1. chalcopyrite ZnSiP2: r2SCANh bulk modulus K 95 GPa; vs experiment: bulk modulus = 97.5 GPa (powder)
2. Bi12GeO20 (space group I23): AM05 bulk modulus K 54 GPa; vs experiment: bulk modulus = 63.3 GPa
3. cubic SrF2 (space group Fm-3m): PET-OMAD, Reuss's bound at 300 K, on a structure that the potential relaxed and DFT didn't bulk modulus K 64 GPa; vs experiment: bulk modulus = 67 GPa
4. alunite (KAl3(SO4)2(OH)6): LAK bulk modulus K 72 GPa
5. rhombohedral Bi2Te3 (space group #166): r2SCANh, Reuss's bound, as under hydrostatic pressure bulk modulus K 16 GPa; vs experiment: bulk modulus = 28.1 GPa (powder, equation-of-state fit below 3.2 GPa)
6. L12 Cu3Au (space group Pm-3m): r2SCANh bulk modulus K 156 GPa; vs experiment: bulk modulus = 152 GPa
7. EuTiO3 (space group #221): AM05 bulk modulus K 190 GPa; vs experiment: bulk modulus = 180.9 GPa (cubic perovskite, powder, 300 K, high-pressure x-ray diffraction)
8. rock-salt NaCl (space group Fm-3m): rev-vdW-DF2 bulk modulus K 26 GPa; vs experiment: bulk modulus = 24 GPa (NaCl structure, 298 K, adiabatic)
9. NiSO4·H2O (space group #15): r2SCANh, Reuss's bound, as under hydrostatic pressure bulk modulus K 64 GPa; vs experiment: bulk modulus = 63.4 GPa (single crystal, single-crystal XRD in a diamond-anvil cell to 2.3 GPa)
10. gamma'-MoC (space group #194): SCAN bulk modulus K 354 GPa
11. phenakite (Be2SiO4): r2SCANh bulk modulus K 194 GPa; vs experiment: bulk modulus = 212.8 GPa (isotropic average of measured elastic constants)
12. chalcopyrite ZnGeAs2 (space group #122): optB86b-vdW bulk modulus K 63 GPa
13. quartz-type GaAsO4: r2SCANh bulk modulus K 37 GPa
14. Eu (space group Im-3m): BLYP bulk modulus K 13 GPa; vs experiment: Eu (bcc, Im-3m): bulk modulus = 8.3 GPa (300 K)
15. chalcopyrite-type ZnGeP2: vdW-DF2 bulk modulus K 60 GPa; vs experiment: bulk modulus = 79 GPa (energy-dispersive x-ray diffraction in a diamond anvil cell)
16. BaZnF4 (space group #36): revTPSS bulk modulus K 57 GPa
17. filled skutterudite LaRu4P12: PBE bulk modulus K 163 GPa; vs experiment: bulk modulus = 172 GPa (filled skutterudite)
18. rhodochrosite (MnCO3) (space group #167): LDA, Reuss's bound, as under hydrostatic pressure bulk modulus K 114 GPa; vs experiment: bulk modulus = 107 GPa
19. K2Mg(CO3)2 (space group R-3m): vdW-DF3-opt2, Reuss's bound, as under hydrostatic pressure bulk modulus K 56 GPa; vs experiment: bulk modulus = 57 GPa (single crystal, synchrotron single-crystal XRD in a diamond-anvil cell)
20. rocksalt KI: revPBE bulk modulus K 8 GPa; vs experiment: bulk modulus = 12 GPa (295 K, average of room-temperature measurements in Landolt-Börnstein)
21. sylvanite (AgAuTe4): BLYP bulk modulus K 17 GPa; vs experiment: bulk modulus = 41.1 GPa (low-pressure monoclinic P2/c, single crystal, 300 K, high-pressure XRD)
22. α-Zr: rVV10 bulk modulus K 96 GPa; vs experiment: bulk modulus = 89 GPa
23. cubic perovskite KMgF3: HSE06+D3 bulk modulus K 79 GPa; vs experiment: bulk modulus = 75.6 GPa (cubic perovskite, 298 K, adiabatic, from single-crystal elastic constants, ultrasonic pulse)
24. cubic CdF2: SCAN bulk modulus K 114 GPa; vs experiment: bulk modulus = 100.53 GPa (fluorite, 295 K, isothermal, ultrasonic pulse)
25. rock-salt MgS (space group Fm-3m): rev-vdW-DF2 bulk modulus K 76 GPa; vs experiment: bulk modulus = 78.9 GPa (powder, high-pressure equation of state)
26. calcite-type CoCO3: revPBE bulk modulus K 102 GPa; vs experiment: bulk modulus = 125 GPa
27. ZrGeO4 (space group #88): vdW-DF3-opt2 bulk modulus K 217 GPa; vs experiment: bulk modulus = 238 GPa
28. RTP (RbTiO(PO4)): r2SCAN bulk modulus K 90 GPa
29. zincite (ZnO): r2SCAN+rVV10 bulk modulus K 154 GPa; vs experiment: bulk modulus = 144.7 GPa (optical interferometry)
30. corundum-type V2O3 (space group #167): r2SCAN+rVV10 bulk modulus K 210 GPa; vs experiment: bulk modulus = 175 GPa (powder, X-ray diffraction under hydrostatic compression)
31. Y-123 (Ba2YCu3O7): RPBE, Reuss's bound, as under hydrostatic pressure bulk modulus K 80 GPa; vs experiment: bulk modulus = 103 GPa (oxygen-deficient O7-δ, high-pressure X-ray diffraction)
32. NASICON-type RbTi2(PO4)3: rev-vdW-DF2 bulk modulus K 117 GPa; vs experiment: bulk modulus = 104 GPa (R-3c, single crystal, high-pressure single-crystal XRD)